DFT (r2SCAN) gives Bi4Si3O12 [I-43m, #217] (nonmagnetic calculation) a cell volume per atom of 13.3 Å³ per atom. In the lab, Bi4Si3O12 (I-43d) shows a volume of 14.28 Å³/atom (diffraction). DFT (r2SCAN) gives Li2Mn4CdP4 [Pm, #6] a cell volume per atom of 18.3 Å³ per atom. r2SCAN+rVV10 gives TiPN3 [C2/c, #15] a cell volume per atom of 9.8 Å³ per atom. DFT (r2SCAN) gives GdCuGa [Pnma] a cell volume per atom of 19.1 Å³ per atom. HSEsol predicts that Li4BaTe3 [P4/mmm, #123] has a cell volume per atom of 25.5 Å³ per atom. DFT (r2SCAN) gives K3FeO4 [I-42m, #121] a cell volume per atom of 18.6 Å³ per atom. In experiments on K3FeO4 (Pnma), the volume is 17.15 Å³/atom (diffraction). DFT (r2SCAN) gives NaCu(CN)2 [P63/mmc] a cell volume per atom of 16.4 Å³ per atom. DFT-PBE predicts that LaIrPtAl2 [I4mm] has a cell volume per atom of 19.6 Å³ per atom.